crystal & symmetry & system & experiment & theory & remark & calculated minimum vertical band gap [eV] \\
\hline
monoclinic Y$_{2}$ScBN$_{4}$ & Cm & - & - & HSEsol & - & 2.826 \\
InGa7Te3Se5 & P3m1 & - & - & PBE+D3(BJ) & - & 0.273 \\
rhombohedral Ag$_{6}$AsPS$_{6}$ & R3 & -1.2% uniaxial strain along [0001] & - & DFT-PBEsol & - & 1.537 \\
orthorhombic KScZr$_{2}$O$_{6}$ & Amm2 & - & - & DFT-PBE & - & 3.665 \\
tetragonal PbHfO$_{2}$S & P4/mmm & - & - & DFT-PBE & - & 1.560 \\
SbBiSe$_{2}$Te & - & free-standing 2D crystal & - & hybrid DFT (HSE06) & - & 1.613 \\
monoclinic Ag$_{2}$PdP$_{2}$O$_{7}$ & C2/c & -2% biaxial strain in the (010) plane & - & DFT (LDA) & doubtful: it relaxed to a cell whose proportions differ from the given one's by over 8% & 1.305 \\
trigonal MgBeO$_{2}$ & P3m1 & +1% uniaxial strain along [1-100] & - & DFT (LDA) & - & 4.720 \\
rhombohedral Mg$_{2}$GeZnO$_{4}$ & R3m & - & - & DFT-PBE & - & 2.099 \\
trigonal Al$_{5}$InN$_{6}$ & P-3m1 & - & - & r2SCANh & - & 4.911 \\
trigonal BaSiN$_{2}$ & P3m1 & on the lattice of PbSiN2 & unstrained BaSiN2 (Cmce): optical gap 4.1 eV (roughly, at an unstated temperature) & PBE+D3(BJ) & doubtful: the gap is so narrow that the bands may be crossed or inverted & 0.786 \\
monoclinic MgHfSi$_{2}$O$_{7}$ & C2 & - & - & HSE06@PBE & - & 6.638 \\
α-trisilicon tetranitride & - & -1% biaxial strain in the (0001) plane & unstrained Si3N4 (P31c): optical gap 5.6 eV (powder, diffuse reflectance edge) & HSE06@PBE & - & 6.351 \\
tetragonal Ba$_{2}$CaWS$_{6}$ & I4/m & +1% biaxial strain in the (100) plane & - & HSE06@PBE & - & 1.326 \\
KLiTa2O6 & R32 & at 3 GPa & - & HSE06@PBE & - & 4.481 \\
trigonal W$_{2}$SeTe$_{3}$ & P3m1 & -0.8% biaxial strain in the (0001) plane & - & DFT (LDA) & - & 0.933 \\
cubic Al$_{4}$SbAs$_{3}$ & P-43m & - & - & PW91 & - & 0.760 \\
orthorhombic WMoSTe$_{3}$ & Imm2 & -3% biaxial strain in the (010) plane & - & rev-vdW-DF2 & - & 0.565 \\
HT-clinoenstatite magnesium metasilicate & - & +1% biaxial strain in the (010) plane, other dimensions held & unstrained MgSiO3 (enstatite, Pbca): band gap 8.8 eV (300 K, normal-incidence specular reflectance) & HSE06@PBE & - & 6.453 \\
monoclinic silver monoxide & - & +0.8% biaxial strain in the (001) plane & - & DFT-PBE & doubtful: the gap is so narrow that the bands may be crossed or inverted & 0.339 \\
monoclinic Ba$_{2}$TeSeO$_{6}$ & Pm & - & - & DFT (r2SCAN) & - & 3.508 \\
cubic boron antimonide & - & - & - & hybrid DFT (HSE06) & - & 3.530 \\
zirconium triselenide & - & free-standing 2D crystal, +0.8% biaxial strain in its plane & - & DFT (r2SCAN) & - & 1.000 \\
tetragonal Na$_{3}$AuO$_{3}$ & P4$_{2}$/mnm & - & - & DFT-PBEsol & - & 2.053 \\
orthorhombic La$_{3}$NbO$_{7}$ & Cmcm & +3% biaxial strain in the (001) plane & - & DFT-PBEsol & - & 3.086 \\
orthorhombic cadmium(II) carbonate & Pnma & on the lattice of SrCO3 & - & HSE06@PBE & - & 4.262 \\
orthorhombic SnSi$_{5}$Ge$_{6}$ & Pmm2 & - & - & hybrid DFT (HSE06) & doubtful: the step to a band edge, which was taken from another method's bands, may not hold here & 0.873 \\
tetragonal BaCaTi$_{2}$O$_{6}$ & P4/mmm & +2% uniaxial strain along [001] & - & r2SCANh & - & 3.069 \\
Sb$_{6}$SSe$_{4}$Te$_{4}$ & - & free-standing 2D crystal & - & PBEsol0 & - & 1.804 \\
PtS-type platinum monoxide & - & on the lattice of PdO & - & hybrid DFT (HSE06) & - & 0.889 \\
γ-HMnO$_{2}$ & - & at 4 GPa & - & MS2 & - & 1.554 \\
hexagonal lutetium(III) oxide & - & - & Lu2O3 (Ia-3): band gap 5.79 eV (optical spectra) & DFT-PBE & - & 3.914 \\